Simulation summary

[HSE06@PBE] Ga₃PAs₂ in Imm2, orthorhombic, -1.5% uniaxial strain parallel to [001]: theoretical band gap = 1.34 eV
[GW (G0W0 from PBE)] Cu₂GaAlO₄ in P3̄m1, trigonal, -1.2% isotropic strain within the (0001) plane (remark: doubtful: the step to a band edge, which was taken from another method's bands, may not hold here): theoretical band gap = 2.53 eV; vs measured: unstrained CuAl0.5Ga0.5O2 (alloy, R-3m): band gap = 2.84 eV (optical absorption)
[DFT-PBE] HfZr₆TiN₈ in P2/m, monoclinic, +3% uniaxial strain parallel to [010]: theoretical band gap = 0.00 eV
[DFT (LDA)] alpha-germanium monosulfide, +2% axial strain along [001] at fixed cross-section: theoretical band gap = 0.81 eV; vs measured: unstrained GeS (Pnma): band gap = 1.6 eV
[DFT-PBE] HfTaV₄ in R3̄m, rhombohedral, -4.5% isotropic strain within the (112̄0) plane: theoretical band gap = 0.00 eV
[hybrid DFT (HSE06)] InSbTe₃, two-dimensional (2D) nanosheet (remark: doubtful: the step to a band edge, which was taken from another method's bands, may not hold here): theoretical band gap = 0.00 eV
[GFN1-xTB (tight binding)] SnSi₁₁ in P4̄m2, tetragonal, +3% equibiaxial strain in (001), other strain components zero: theoretical band gap = 0.43 eV
[DFT (r2SCAN)] LaTa₃O₉ in C2/m, monoclinic, +1% uniaxial strain parallel to [010]: theoretical band gap = 2.79 eV; vs measured: unstrained LaTa3O9 (perovskite): band gap = 3.87 eV
[HSE06@PBE] MgCd2ZnS4 in P3m1, -0.8% uniaxial strain along [11-20]: theoretical band gap = 2.40 eV
[DFT (r2SCAN)] ZrSi₂N₄ in Pm, monoclinic, +2% uniaxial strain parallel to [100]: theoretical band gap = 2.44 eV
[HSE06@PBE] ZrSSe, two-dimensional (2D) nanosheet: theoretical band gap = 1.51 eV
[hybrid DFT (HSE06)] CdZnO₂ in P3m1, trigonal, -1% uniaxial strain parallel to [0001]: theoretical band gap = 1.25 eV
[DFT-PBE] Zn2HfSnO6 in R3: theoretical band gap = 2.51 eV
[HSE06@PBE] α-quartz silica, -1.2% isotropic strain within the (0001) plane: theoretical band gap = 7.74 eV; vs measured: unstrained SiO2 (α-quartz, P3121): band gap = 8.9 eV
[LDA (VWN)] CoPd2Si6 in I4/mmm: theoretical band gap = 0.00 eV
[HSE06@PBE] Pb₆SeTe₅ in C2/m, monoclinic, +1.2% isotropic strain within the (100) plane: theoretical band gap = 0.97 eV
[HSE06@PBE] Sn₅ZnO₆ in Pmm2, orthorhombic, +1% uniaxial strain parallel to [010]: theoretical band gap = 0.59 eV
[optB88-vdW] HgZn₇S₆Te₂ in P3m1, trigonal: theoretical band gap = 0.00 eV
[HSE06@PBE] Mo2SSe3 in P3m1: theoretical band gap = 1.11 eV
[DFT (r2SCAN)] Sn₂PbSi₅ in Cm, monoclinic: theoretical band gap = 0.00 eV
[DFT-PBE] WGeSiO₆ in P2, monoclinic, -1.5% uniaxial strain parallel to [001]: theoretical band gap = 0.65 eV
[GW (G0W0 from PBEsol)] anatase-type tin dioxide: theoretical band gap = 2.71 eV; vs measured: SnO2 (P42/mnm): band gap = 3.5 eV (n-type electrode)
[vdW-DF-C09] InGaTe₂ in I222, orthorhombic, -4.5% equibiaxial strain in (001), other strain components zero: theoretical band gap = 0.00 eV
[GW (G0W0 from PBE)] tetragonal barium titanate, +1.5% isotropic strain within the (100) plane: theoretical band gap = 3.35 eV; vs measured: unstrained BaTiO3 (P4mm): band gap = 3.1 eV (bulk)
[DFT-PBE] ZnSnO2 in Pm: theoretical band gap = 0.81 eV
[SCAN] BaPbSr₂Hf₄O₁₂ in I4/mmm, tetragonal, pressurized to 5 GPa: theoretical band gap = 3.83 eV
[DFT-PBE] Cu₂ZnSnS₄ (CZTS) in I4̄, tetragonal, +0.8% isotropic strain within the (001) plane: theoretical band gap = 0.17 eV
[DFT-PBE] TiFePdSi₂ in I4̄m2, tetragonal, keeping the ZrFePdSi₂ lattice: theoretical band gap = 0.00 eV
[DFT-PBEsol] rock-salt CdS in Fm-3m, +1.5% biaxial strain in the (001) plane: theoretical band gap = 0.00 eV; vs measured: unstrained CdS (P63mc): band gap = 2.58 eV (at 1.3 K)
[HSE06@PBE] Na₂Zn₂O₃ in P4₃2₁2, tetragonal, +2% isotropic strain within the (100) plane: theoretical band gap = 2.90 eV
[PBE0@PBE] InGaO₃ in Cm, monoclinic: theoretical band gap = 3.24 eV; vs measured: InGaO3 (β-Ga2O3 type, C2/m): band gap = 3.3 eV (approximate)
[WC] MoAs₂ (molybdenum diarsenide) in C2/m, monoclinic, relaxed from C2: theoretical band gap = 0.00 eV; vs measured: band gap = 0 eV (a metal, no gap)